ZnAu₂PdY₄ (space group R3̄m), constrained to the Y₄PdCu₂Zn lattice | PBEsol | density of electronic states g(E) within roughly 0.2 eV on either side of the Fermi level 0.605 states/eV per atom | GH 38.69 GPa | isotropic Young's modulus in the Voigt–Reuss–Hill (VRH) scheme 104.2 GPa | C11 168.8 GPa | C12 90.15 GPa | C13 79.98 GPa
OsCdCl₆ (space group R3̄) | r2SCAN | mean atomic volume 23.2 Å3/atom
Cu2Sb-type AlMnGe | optB88-vdW | density of electronic states g(E) within roughly 0.2 eV on either side of the Fermi level 0.549 states/eV per atom | electron spin polarization in an energy window around EF -53.31 % | maximum atom-resolved spin moment 1.742 μB [measured: ordered moment 1.7 μB (Cu2Sb type, for Mn, M(I) site)]
Co₅Ge₃ (space group Cmmm), biaxial ε∥ = +1.2%, (010) plane | PET-OMat-S (machine-learned potential) | mean atomic volume 11.8 Å3/atom
SrBaGeAs₂ (space group P2₁), biaxial ε∥ = +0.75%, (001) plane | HSE06 | calculated electronic band gap 1.00 eV
TiNb₂N₃ (space group Immm), (100) biaxial strain, ε∥ = +3%, ε⊥ = 0 | PET-OMat-S (machine-learned potential) | ΔE vs. the undeformed cell 36.23 meV atom⁻¹ | avg. in-plane stress (+ = tension) 16.70 GPa
V2CrMn3 (space group R-3m), on the lattice of Mo2CrMn3 | r2SCAN | density of electronic states g(E) within roughly 0.2 eV on either side of the Fermi level 1.680 states/eV per atom
Ga₇As₆Sb (space group R3m), biaxial ε∥ = +3%, (0001) plane | BEEF-vdW | mean atomic volume 26.3 Å3/atom
zinc-blende ZnSe (space group F4̄3m), initially cubic ZB | r2SCAN | mean atomic volume 22.7 Å3/atom [measured: volume 22.55 Å³/atom (diffraction)]
RuSrAs (space group P4/nmm) | BEEF-vdW | mean atomic volume 26.0 Å3/atom
Zr4IrRh3As4 (space group P-43m) | r2SCAN | C44 75.23 GPa | Voigt-Reuss-Hill Poisson ratio ν_VRH 0.325 | vL (polycrystal) 5.389 km s⁻¹ | vt (polycrystal) 2.747 km s⁻¹ | elastic-constant Debye temperature TD 344.6 K
BaMnO3 (space group P-3m1) | r2SCAN (remark: not the ground state) | ΔHf -2.55 eV per atom
InNi₃Sc₄ (space group R3̄m) | PBEsol | bulk modulus B 105 GPa
V₂MgO₂F₈ (space group C2/m), biaxial ε∥ = +1%, (001) plane | r2SCAN+D3(BJ) | ΔE vs. the undeformed cell 0.374 meV atom⁻¹ | avg. in-plane stress (+ = tension) 0.811 GPa
Mo₅Ti₃ (space group Im3̄m), constrained to the V₃Mo₅ lattice | r2SCAN | bulk modulus B 257 GPa
CuRbCs₂F₆ (space group Fm3̄m) | MACE-MPA-0 (machine-learned potential) | mean atomic volume 20.1 Å3/atom
Hf4BP3 (space group Pm-3m) | MS1 | density of electronic states g(E) within roughly 0.2 eV on either side of the Fermi level 0.338 states/eV per atom
SnVS₂Se₂ (space group P3̄m1) | rev-vdW-DF2 | theoretical density 5.005 g cm⁻³ | ⟨dNN⟩ 2.547 Å | lattice parameter a 3.559 Å | c 11.85 Å | mean V-site bond distance (CN = 6) 2.532 Å
CuNa₆S₄ (space group P6₃mc) | PET-OMat-S (machine-learned potential) (remark: without LO-TO splitting) | highest-frequency Γ mode without LO–TO splitting 276 cm^-1
Sn₃Zn₃TaZr₂Mg₃ (space group P1̄), P1̄-type order, 44% pairs of dissimilar atoms | PET-OMAD-S (machine-learned potential) | mean atomic volume 18.6 Å3/atom
CIAs (space group Pmmn) | r2SCAN+D3(BJ) | mean atomic volume 34.3 Å3/atom
PdPt₂Ni₂Ru (space group P4/mmm), biaxial ε∥ = +2%, (001) plane | LDA | net spin moment 0.19 Bohr magnetons per atom
HfCa₂Se₄ (space group I4/mmm) | r2SCAN | mean atomic volume 27.9 Å3/atom
C₁₈H₄F₄N₄S₄ (space group P1̄), pressure: 3 GPa | HLE17 | calculated Eg^dir 1.639 eV